CsSmGeSe4 (P212121): theory against experiment

### Volume
| source | value | notes |
|---|---|---|
| expt. | 31.04 Å³/atom | 298 K, diffraction |
| rev-vdW-DF2 | 31.15 Å³/atom | calculated |
| optB88-vdW | 31.55 Å³/atom | calculated |
| PBE0 | 32.54 Å³/atom | calculated |
| HSE06 | 32.6 Å³/atom | calculated |
| revPBE | 35.12 Å³/atom | calculated |
| r²SCAN-L | 32.01 Å³/atom | calculated |
| PBEsol | 30.72 Å³/atom | calculated |
| LDA | 29.17 Å³/atom | calculated |
| LAK | 33.15 Å³/atom | calculated |
| PBE | 33.17 Å³/atom | calculated |
| r²SCAN+D4 | 31.49 Å³/atom | calculated |
| r²SCAN0 | 31.99 Å³/atom | calculated |
| r2SCAN | 32.16 Å³/atom | calculated |
| r²SCANh | 32.1 Å³/atom | calculated |

### Density
| source | value | notes |
|---|---|---|
| expt. | 5.134 g/cm³ | orthorhombic, X-ray density |
| HSEsol | 5.15 g/cm³ | calculated |
| r²SCAN+rVV10 | 5.15 g/cm³ | calculated |